Simulation summary

According to r²SCAN, Li₃Ce₃RuSi₂ (Amm2) has a formation energy per atom of -0.4 eV/atom.
Experiment gives Ga2S3 (Cc) a formation enthalpy of -516.3 kJ/mol (298 K). At the r2SCAN+rVV10 level, Ga₂S₃ (Cmc2₁) shows a formation energy per atom of -0.8 eV/atom.
According to r²SCAN, Cs5AgCl4 (R-3m) has a formation energy per atom of -1.8 eV/atom.
Measurements on AuCd (Pm-3m) find a formation enthalpy of -37.8 kJ/mol. At the r²SCAN level, B2 AuCd shows a formation energy per atom of -0.2 eV/atom.
At the r²SCAN level, Rb₄SrZnO₄ (I222) shows a formation energy per atom of -1.6 eV/atom.
According to r²SCAN, Zr₅Si₃B (P6₃/mcm) has a formation energy per atom of -0.9 eV/atom.
At the HSE level, ZnSnTeO₆ (P312) shows a formation energy per atom of -1.3 eV/atom.
According to r2SCAN+rVV10, ReIn₃P₂ (P-6m2) has a formation energy per atom of -0.2 eV/atom.
At the GGA-PBEsol level, Li₃Pd₂ (R-3m) shows a formation energy per atom of -0.3 eV/atom.
According to r²SCAN, Mg2MnAsN (P4/mmm) has a formation energy per atom of -0.7 eV/atom.
At the r2SCAN+rVV10 level, CsAgTe (P2₁3) shows a formation energy per atom of -0.7 eV/atom.
At the r²SCAN level, Li₆MgBr₆Cl₂ (Imm2) shows a formation energy per atom of -1.8 eV/atom.
At the r2SCAN+rVV10 level, RbPbCl₃ (R3c) shows a formation energy per atom of -1.8 eV/atom.
Experimentally, CoO (Fm-3m) has a formation enthalpy of -238.9 kJ/mol (cubic, 298 K). According to r²SCAN, cubic CoO (Fm-3m) has a formation energy per atom of -1.1 eV/atom.
At the r²SCAN level, NdNi4B (P6/mmm) shows a formation energy per atom of -0.4 eV/atom.
According to r2SCAN+rVV10, Na₂ThF₆ (P321) has a formation energy per atom of -3.9 eV/atom.